Simulation summary

Formula, Space group, System, Theory, Remark, Result, expt.
SnSi5C3Ge3, P3m1, -, DFT (PBE), -, energy of formation 0.39 eV per atom, -
Cs2SnPbCl6, P4/mmm, +2% biaxial strain in the (001) plane, DFT (PBEsol), -, strain normal to the (001) plane -0.562 %, -
EuGe2-type CaSi2, -, -, MACE-MPA-0 (machine-learned potential), -, energy of formation -0.38 eV per atom, "CaSi2 (R-3m): formation enthalpy = -113 kJ/mol (give or take 0.017, at 298 K, from vapour pressures by Knudsen effusion)"
PbSnS2, R-3m, on the lattice of PbSnSe2, DFT (PBE), without LO-TO splitting, top optical phonon 194 cm⁻¹, -
Sr2BN2Br, "R-3m, rhombohedral", biaxially strained by -2% in the (0001) plane, PET-OMat-S (machine-learned potential), -, volume 21.7 Å³ per atom, -
Au, "Fm-3m, cubic", -, EAM (force field), -, shear modulus (Hill average) 27.54 GPa; Young's modulus (Hill average) 78.31 GPa; elastic constant C11 186.5 GPa; elastic constant C12 157.5 GPa; elastic constant C44 42.21 GPa, "shear modulus = 28.2 GPa (polycrystal), Young's modulus = 78 GPa (fcc), C11 = 192.9 GPa (single crystal), C12 = 157 GPa (single crystal, 298 K, adiabatic), C44 = 40 GPa (single crystal)"
V2Se3Te, -, "sheet, +1.2% biaxial strain in its plane", r2SCAN meta-GGA, -, largest spin moment on one atom 1.234 μB, -
Ge3Si, "R-3m, rhombohedral", biaxially strained by +3% in the (0001) plane, GFN1-xTB (tight binding), -, volume 24.7 Å³ per atom, -
HfSiC2, P3m1, -, DFT (PBEsol), -, mean electron mass 0.57 electron masses, -
CdPbSSe, "Pmm2, orthorhombic", in the PbZnSSe lattice, HSE06 hybrid DFT, -, calculated smallest direct gap 1.932 eV, -
NiAs-type CrSb, -, under 5 GPa pressure, r2SCAN meta-GGA, -, volume 20.0 Å³ per atom, CrSb (P63/mmc) at ambient pressure: volume = 19.88 Å³/atom (diffraction)
LiRbSe, "F-43m, cubic", -, r2SCAN meta-GGA, -, mean electron mass 0.33 electron masses, -
V2C, "P-3m1, trigonal", -, DFT (PBE), doubtful, "Drude plasma energy (mean over directions) 2.328 eV; Drude plasma energy (in the basal plane) 2.314 eV; Drude plasma energy (along c) 2.354 eV; resistivity times mean free path, ρλ (along c) 24.21 10⁻¹⁶ Ω m²", -
Ti3NbSi2Ge2, "Pmmm, orthorhombic", -, r2SCAN meta-GGA, -, energy of formation -0.44 eV per atom, -
NaLi3C2O6, C2/m, at 8 GPa, GLLB-SC, -, mean electron mass 2.29 electron masses, -
CrCoS2Br2, -, ultrathin sheet, DFT (PBEsol), -, net moment 0.49 μB per atom, -